{"compound": "Mn2FeGa", "space_group": "F-43m", "system": "-1% biaxial strain in the (001) plane", "method": "DFT (LDA)", "remark": "doubtful", "total magnetic moment per atom [Bohr magnetons per atom]": 0.28, "experiment": "unstrained Mn2FeGa (tetragonal Heusler (D0_22-type), I4/mmm): saturation moment per atom = 0.1775 μB (5 K, magnetometry)"}
{"compound": "ScGaAlN3", "space_group": "P3m1", "method": "DFT (LDA)", "remark": "doubtful: it includes the strain energy of another functional's geometry", "formation energy [eV per atom]": -1.36}
{"compound": "La2OSe2", "space_group": "Ibam", "method": "r2SCAN+D3(BJ)-ATM", "cell volume per atom [Å^3/atom]": 24.2}
{"compound": "Ba4Cd", "space_group": "P-1", "method": "hybrid DFT (HSE06)", "computed band gap [eV]": 0.00}
{"compound": "ilmenite CdSnO3", "system": "-1.5% uniaxial deformation along [11-20]", "method": "MACE-MPA-0 (machine-learned potential)", "E(ε) − E(0) [meV/atom]": 1.468, "uniaxial normal stress (compression negative) [GPa]": -2.282}
{"compound": "NiGeSb", "space_group": "R-3m", "method": "HISS+SOC", "computed band gap [eV]": 0.00}
{"compound": "Sc3AgGa2", "space_group": "P4/mmm", "method": "DFT (r2SCAN)", "cell volume per atom [Å^3/atom]": 19.1}
{"compound": "CdRuNiPb", "space_group": "F-43m", "method": "hybrid DFT (HSE06)", "computed band gap [eV]": 0.00}
{"compound": "wurtzite ZnS", "system": "-2.4% uniaxial deformation along [11-20]", "method": "GLLB-SC", "computed smallest direct gap [eV]": 3.618, "experiment": "unstrained ZnS (2H, P63mc): band gap = 3.91 eV (2 K, gap at Gamma)"}
{"compound": "ordered Sc0.5Ga0.5N", "space_group": "R-3m", "system": "-1% uniaxial deformation along [0001]", "method": "WC", "E(ε) − E(0) [meV/atom]": 1.249, "uniaxial normal stress (compression negative) [GPa]": -3.859}
{"compound": "LaInAlSn", "space_group": "Pmmm", "method": "DFT (LDA)", "computed band gap [eV]": 0.00}
{"compound": "GeNb2SiSb2", "space_group": "P-4m2", "method": "PBEsol+DMFT", "computed band gap [eV]": 0.00}
{"compound": "In3Ga4P4As3", "space_group": "R3m", "method": "r2SCAN+rVV10", "computed band gap [eV]": 0.47}
{"compound": "Al3InP3Sb", "space_group": "Pmm2", "method": "DFT (r2SCAN)", "computed band gap [eV]": 1.11}
{"compound": "Sc2O2S", "space_group": "P-3m1", "method": "WC", "mh* (harmonic average over directions) [m_0]": 0.687}
{"compound": "CdGaAsSe", "space_group": "R3m", "method": "r2SCAN+rVV10", "formation energy [eV per atom]": -0.54}
{"compound": "TaCoNi2", "space_group": "Fmmm", "method": "PET-OMat-S (machine-learned potential)", "cell volume per atom [Å^3/atom]": 12.3}
{"compound": "SnSe", "space_group": "R-3m", "method": "rVV10", "wavenumber of the lowest-lying optical phonon at the Brillouin zone centre (negative if imaginary) [1/cm]": 48.84}
{"compound": "1T-HfS2", "space_group": "P-3m1", "system": "at 8 gigapascals", "method": "HSE06+D3", "a-axis lattice constant [Å]": 3.510, "cell parameter along the c axis [Å]": 5.402, "volumetric mass density [g/cm3]": 6.990, "average nearest-neighbor distance ⟨dNN⟩ [Å]": 2.492, "shortest S nearest-neighbour distance [Å]": 2.492, "longest S bond length in the first coordination shell [Å]": 2.492, "experiment": "HfS2 (CdI2 type, P-3m1) at ambient pressure: a = 3.632 Å; HfS2 (hexagonal, P-3m1) at ambient pressure: density = 6 g/cm³"}
{"compound": "Cs2InGaSe4", "space_group": "C2", "method": "DFT (PBEsol)", "cell volume per atom [Å^3/atom]": 34.9}
{"compound": "ScInO3", "space_group": "Pna21", "method": "r2SCAN+D3(BJ)-ATM", "me* [m_0]": 0.39}
{"compound": "ordered Mg0.25Hg0.75S", "space_group": "I-42m", "method": "WC", "cell volume per atom [Å^3/atom]": 24.8}
{"compound": "Sc3CoIn2", "space_group": "P4/mmm", "system": "ε_biax = +2.4% in the (110) plane", "method": "DFT (PBEsol)", "remark": "without LO-TO splitting", "top zone-centre optical mode [1/cm]": 258}
{"compound": "Ag2HgGeSSe3", "space_group": "Cm", "method": "DFT (LDA)", "remark": "doubtful: the gap is so narrow that the bands may be crossed or inverted", "computed band gap [eV]": 0.03}
{"compound": "Ag4CuIn", "space_group": "P3m1", "method": "DFT (PBEsol)", "remark": "without LO-TO splitting", "top zone-centre optical mode [1/cm]": 200}
{"compound": "Sc2Mg", "space_group": "Cmcm", "method": "PET-OMat-S (machine-learned potential)", "remark": "without LO-TO splitting", "top zone-centre optical mode [1/cm]": 248}
{"compound": "ordered PbSe0.75S1.25", "space_group": "Cm", "method": "DFT (r2SCAN)", "cell volume per atom [Å^3/atom]": 27.7}
{"compound": "CrMoPd8", "space_group": "P4/m", "method": "BEEF-vdW", "remark": "not the ground state", "computed band gap [eV]": 0.00}
{"compound": "ordered Si1.5Ge0.5C3", "space_group": "Cm", "method": "DFT (PBEsol)", "remark": "doubtful: the cell and its end members may not have kept one structure", "ΔH_mix relative to Si2C3 (C2/m) and Ge2C3 (C2/m) [meV/atom]": 3.207}
{"compound": "ScLa2Y", "space_group": "P4/mmm", "method": "DFT (LDA)", "cell volume per atom [Å^3/atom]": 30.3}
{"compound": "Mg2AuN", "space_group": "R3m", "method": "DFT (PBEsol)", "remark": "without LO-TO splitting", "top zone-centre optical mode [1/cm]": 510}
{"compound": "Pb7Ge9", "space_group": "P3m1", "method": "hybrid DFT (HSE06)", "remark": "without LO-TO splitting", "top zone-centre optical mode [1/cm]": 249}